{"compound": "ZrTiN", "space_group": "Pmmn", "method": "DFT (r2SCAN)", "formation energy per atom [eV/atom]": -1.35}
{"compound": "Ga2Ru", "space_group": "P4/mmm", "method": "DFT (r2SCAN)", "formation energy per atom [eV/atom]": -0.34, "measured": "Ga2Ru (Fddd): formation enthalpy -123 kJ/mol (powder, high-temperature direct synthesis calorimetry)"}
{"compound": "TaCu2NaS4", "space_group": "Ama2", "method": "r2SCANh", "formation energy per atom [eV/atom]": -0.94}
{"compound": "V3Mn2O8", "space_group": "C2/m", "method": "DFT (r2SCAN)", "formation energy per atom [eV/atom]": -2.43}
{"compound": "Mn2CoSi", "space_group": "I-4m2", "method": "DFT (r2SCAN)", "formation energy per atom [eV/atom]": -0.29}
{"compound": "InSb2Se3", "space_group": "P-1", "method": "r2SCAN+rVV10", "formation energy per atom [eV/atom]": -0.33}
{"compound": "TaCuS3", "space_group": "Pnma", "method": "r2SCAN+rVV10", "formation energy per atom [eV/atom]": -0.92}
{"compound": "Mo2La4O11", "space_group": "P4_2/n", "method": "DFT (r2SCAN)", "formation energy per atom [eV/atom]": -3.19}
{"compound": "MgInAlTe4", "space_group": "I-4", "method": "DFT (r2SCAN)", "formation energy per atom [eV/atom]": -0.68}
{"compound": "Cd4HgS5", "space_group": "I-4", "method": "r2SCAN+rVV10", "formation energy per atom [eV/atom]": -0.67}
{"compound": "Ca3PBr3", "space_group": "Pm-3m", "method": "r2SCAN+rVV10", "formation energy per atom [eV/atom]": -2.03}
{"compound": "K3HP2O6F2", "space_group": "Cc", "method": "DFT (r2SCAN)", "formation energy per atom [eV/atom]": -2.45}
{"compound": "ScB3O6", "space_group": "C2", "method": "DFT (r2SCAN)", "formation energy per atom [eV/atom]": -2.88}
{"compound": "Cu2CeSi2", "space_group": "I4/mmm", "method": "DFT (r2SCAN)", "formation energy per atom [eV/atom]": -0.61}
{"compound": "P2Se5", "space_group": "Fdd2", "method": "r2SCAN+rVV10", "formation energy per atom [eV/atom]": 0.00}
{"compound": "NaRhS2O8", "space_group": "C2/m", "method": "r2SCAN+rVV10", "formation energy per atom [eV/atom]": -1.50}
{"compound": "CoSrSi3", "space_group": "I4mm", "method": "DFT (r2SCAN)", "formation energy per atom [eV/atom]": -0.35}
{"compound": "CrTbB4", "space_group": "Pbam", "method": "DFT (r2SCAN)", "formation energy per atom [eV/atom]": -0.71}
{"compound": "GaFe10B3", "space_group": "Fm-3m", "method": "DFT (r2SCAN)", "formation energy per atom [eV/atom]": -0.09}
{"compound": "Cr2YSi2C", "space_group": "P4/mmm", "method": "DFT (r2SCAN)", "formation energy per atom [eV/atom]": -0.45}
{"compound": "AlDy7S5", "space_group": "C2/m", "method": "DFT (r2SCAN)", "formation energy per atom [eV/atom]": -1.78}
{"compound": "NiSb2", "space_group": "Pnnm", "method": "DFT (r2SCAN)", "formation energy per atom [eV/atom]": -0.19, "measured": "formation enthalpy -74.1 kJ/mol (ε)"}
{"compound": "ZrPbO4", "space_group": "I4_1/a", "method": "DFT (PBEsol)", "formation energy per atom [eV/atom]": -2.16}
{"compound": "In3Au3Nd", "space_group": "Pmmn", "method": "DFT (r2SCAN)", "formation energy per atom [eV/atom]": -0.56}
{"compound": "MgCd2S3", "space_group": "Cmc21", "method": "DFT (r2SCAN)", "formation energy per atom [eV/atom]": -1.09}
{"compound": "Ca3BO3As", "space_group": "P6_3/mmc", "method": "r2SCAN+rVV10", "formation energy per atom [eV/atom]": -2.66}
{"compound": "Sc3SbTe3", "space_group": "Pmmm", "method": "DFT (r2SCAN)", "formation energy per atom [eV/atom]": -1.31}
{"compound": "YNa3Br6", "space_group": "P2_1/c", "method": "DFT (r2SCAN)", "formation energy per atom [eV/atom]": -1.94}
{"compound": "Cd2GeO4", "space_group": "Fd-3m", "method": "DFT (r2SCAN)", "formation energy per atom [eV/atom]": -1.50}
{"compound": "LaTiRh", "space_group": "P4/nmm", "method": "DFT (r2SCAN)", "formation energy per atom [eV/atom]": -0.58}
{"compound": "ZnNa2Si2O6", "space_group": "Fdd2", "method": "DFT (r2SCAN)", "formation energy per atom [eV/atom]": -2.55}
{"compound": "Ga5Mn2Ti", "space_group": "I4/mmm", "method": "DFT (r2SCAN)", "formation energy per atom [eV/atom]": -0.31}